formula; space group; lab value; functional; B_0 [GPa]
BeTe; F-43m; bulk modulus 66.8 GPa (zinc blende (B3), powder, 300 K); RPBE; 52
orthorhombic CdSb (cadmium monoantimonide); Pbca, orthorhombic; -; DFT-PBEsol; 48
half-Heusler zirconium nickel stannide; F-43m, cubic; -; RPBE; 114
dhcp lanthanum metal; -; bulk modulus 26.6 GPa (298 K); DFT-PBE; 25